Calculated properties

TASK gives RbVS₂ (space group R3̄m, no. 166) a net magnetic moment μ of 0.50 μB/atom.
HSE12s gives VS3 (space group P-1) a net magnetic moment μ of 0.00 μB/atom.
DFT (PBEsol) gives ScVO₃ (space group Pnma, no. 62) (+1% axial strain in the [010] direction) a net magnetic moment μ of 0.40 μB/atom.
r2SCAN+rVV10 predicts that NiAgPt₅ (space group R3m, no. 160) has a net magnetic moment μ of 0.20 μB/atom.
MS0 predicts that ZrFe₂In (space group P4/mmm, no. 123) has a net magnetic moment μ of 0.93 μB/atom.
AM05 gives Pt₆NiBi (space group P4/mmm, no. 123) a net magnetic moment μ of 0.15 μB/atom.
r2SCAN meta-GGA gives CrPt₃ (space group I4/mmm, no. 139) (moments alternating up-down-up-down) a net magnetic moment μ of 0.00 μB/atom. Experimentally, CrPt3 (Pm-3m) has a net moment of 0.63 μB/atom (from the magnetisation, on an annealed alloy).
DFT (PBEsol) predicts that Fe₅PdNi₆ (space group Cmmm, no. 65) has a net magnetic moment μ of 1.45 μB/atom.
BEEF-vdW gives BaSrCr4O8 (space group P-31m) a net magnetic moment μ of 0.86 μB/atom.
DFT (PBEsol) gives Fe₃Ir₂PdNi₆ (space group Pmm2, no. 25) (biaxially strained by -1.2% in the (001) plane) a net magnetic moment μ of 1.07 μB/atom.
r2SCAN meta-GGA gives FeRu₃ (space group I4/mmm, no. 139) a net magnetic moment μ of 0.00 μB/atom.
DFT (PBEsol) predicts that Ti₃TaCo₄Ga₄ (space group Pmm2, no. 25) has a net magnetic moment μ of 0.18 μB/atom.
mBEEF gives PuOs₂Si₂ (space group I4/mmm, no. 139) a net magnetic moment μ of 1.04 μB/atom.
DFT-LDA predicts that MnCr₃Pt₁₂ (space group Im3̄m, no. 229) has a net magnetic moment μ of 0.74 μB/atom.
WC predicts that Ta4FeCu3 (space group Pmmm) has a net magnetic moment μ of 0.12 μB/atom.
DFT (PBEsol) gives TiMn₂Fe₅ (space group I4/mmm, no. 139) (biaxially strained by +1.5% in the (001) plane) (remark: doubtful: it relaxed to a cell whose proportions differ from the given one's by over 8%) a net magnetic moment μ of 0.58 μB/atom.